Computed values

orthorhombic O8 Si3 Ti1 (Immm), N-on-O substitution (N_{O}) (site 2 of 3), 1 out of 24 / PBEsol / unit cell dimension a 5.524 Å / unit cell dimension b 6.032 Å / unit-cell edge length c 6.164 Å / average distance from the dopant site to its 3 nearest neighbors 1.858 Å / change in average atomic volume 0.697 %
orthorhombic Co1 Ge1 Ni1 Si1(010) surface (Pmc21), 11.6 Å thick layer / PBE (remark: doubtful: it includes the strain energy of another functional's geometry) / surface energy γ 2.15 J/m2
Laves phase KBi2 / PBEsol / unit cell dimension a 9.392 Å [observed: a = 9.522 Å]
monoclinic In1 N6 Sc2 Y3 (Cm) / LDA (remark: doubtful: it includes the strain energy of another functional's geometry) / enthalpy of formation -1.81 eV/atom
monoclinic Mg6 S1 Se1 Te4 (C2/m) / PBEsol / harmonic mean of the directional hole effective masses 0.465 m0 / polycrystalline shear modulus in the Voigt-Reuss-Hill approximation 36.32 GPa / Young's modulus E in the Hill approximation 89.38 GPa / maximum zone-centre vibrational frequency of the computational cell 303.4 cm⁻¹ / VRH Poisson's ratio 0.230 / longitudinal wave speed c_L in a polycrystal 4.780 km/s
cubic Ag1 O3 Sb1 (Fd-3m), Sn-on-Sb substitution (Sn_{Sb}), 1 out of 8 / r2SCAN / ΔE_sub 1.05 eV
orthorhombic Mg2 O3 Zn1(010) surface (Immm), 8.6 Å thick layer / r2SCAN+rVV10 / theoretical direct band gap 3.097 eV
Li2CrF6 (P42/mnm), (100) surface, 4.6 Å film / PBE+U / largest atomic spin magnetic moment 1.916 Bohr magnetons
NaBeAs (P63/mmc), Fe substituting for Be, 1 in 8 / LDA / ΔE_sub 2.19 eV
SnGe2SeTe2 (Cm), (010) surface, 6.3 Å film / PW91 (remark: doubtful: it includes the strain energy of another functional's geometry) / surface energy γ 0.33 J/m2
Ag2Se (Cmcm) / MACE-MPA-0 (machine-learned potential) (remark: doubtful: it relaxed to a cell whose proportions differ from the given one's by over 8%) / volume per atom 24.9 Å³ per atom [observed: Ag2Se (P212121): volume 19.86 Å³/atom (290 K, diffraction)]
orthorhombic Ba3 P4(010) surface (Fdd2), 9.2 Å thick layer / HSE06@PBE / theoretical bandgap 1.22 eV
monoclinic Mo2 S6 W1 (Cm) / PBE (remark: doubtful: it includes the strain energy of another functional's geometry) / enthalpy of mixing ΔH_mix from the R3m end members MoS2 and WS2 -2.496 meV/atom
beta-SbO2 (C2/c), (001) surface, 6.5 Å film / PBE+D3(BJ) (remark: doubtful: it includes the strain energy of another functional's geometry) / surface energy γ 1.41 J/m2
rhombohedral Co1 Mn1 S2(11-20) surface (R-3m), 3.4 Å thick layer / PBEsol (remark: doubtful) / D(E) averaged from about 0.2 eV below to about 0.2 eV above E_F 0.752 states/eV per atom / spin polarisation of the electronic states near the Fermi level 94.70 % / largest atomic spin magnetic moment 3.388 Bohr magnetons
Al4GeO8 (C2/m) / PBE / volume per atom 10.2 Å³ per atom
HfZrC2 (R-3m), (10-10) surface, 4.7 Å film / PET-OMAD-S (machine-learned potential) / surface energy γ 3.92 J/m2
SnGe (F-43m) / optB88-vdW / D(E) averaged from about 0.4 eV below to about 0.4 eV above E_F 0.061 states/eV per atom
InTaS2Se2 (Pm), sheet, 1 layer / HSE06 (remark: doubtful) / conduction band minimum below the vacuum level 5.24 eV
1T-HfSe2 (P-3m1), neutral Se vacancy defect (Vac_{Se}), biaxial ε_∥ = +0.8% on (0001), 27 atoms/cell / PBE+D3(BJ) / avg. 1NN radial relaxation around the defect (+ outward, − inward) 0.316 Å / maximum atomic displacement in the host lattice 0.317 Å
monoclinic Ag1 In1 Sn1 (Cm) / PBEsol (remark: doubtful: it includes the strain energy of another functional's geometry) / enthalpy of formation 0.05 eV/atom
monoclinic Pd2 Pt1 Si4 Ti1 (Pm), neutral Si-on-Pt antisite defect (Si_{Pt}), 32-atom supercell / LDA / D(E) averaged from about 0.4 eV below to about 0.4 eV above E_F 0.418 states/eV per atom
Mg3STe2 (P3m1), (11-20) surface, 8.7 Å film / PBEsol / conduction band minimum below the vacuum level 3.41 eV
orthorhombic Cd2 S1 Se1(100) surface (Pmn21), 4.2 Å thick layer / HSE06@PBE / ionization potential 6.56 eV
Sn2GeSeTe2 (P3m1) / revTPSS (remark: doubtful: the gap is so narrow that the bands may be inverted) / m_e* 0.13 m0
FeCo2Ni5 (Pm) / PBEsol / mean nearest-neighbour (NN) distance of nickel for a coordination number of 12 2.455 Å
monoclinic Al1 N5 Sc3 Y1 (Cm), neutral N vacancy defect (Vac_{N}) (next to 4 Sc and 2 Y), 50-atom cell, chemical potentials of the pure elements / MACE-MPA-0 (machine-learned potential) / E_f 2.88 eV
Al1 Sb1 / SevenNet-l3i5 (machine-learned potential) / volume per atom 30.3 Å³ per atom [observed: volume 28.86 Å³/atom (diffraction)]
orthorhombic Br1 O1 V1 (Pmmn) / LDA / net magnetic moment μ 0.67 Bohr magnetons per atom
IrNiSi2 (Pmn21), Pt substituting for Ni, 12.5% Pt / PBE / unit cell dimension a 3.477 Å / unit cell dimension b 5.299 Å / unit-cell edge length c 5.952 Å / average distance from the dopant site to its 10 nearest neighbors 2.655 Å / change in average atomic volume 1.266 %
TiNi2Al (Fm-3m), (110) surface, 4.2 Å film / PBE / D(E) averaged from about 0.2 eV below to about 0.2 eV above E_F 1.161 states/eV per atom
Ge4 S7 Se3 Sn1, two-dimensional structure / PBE (remark: doubtful) / ionization potential 5.89 eV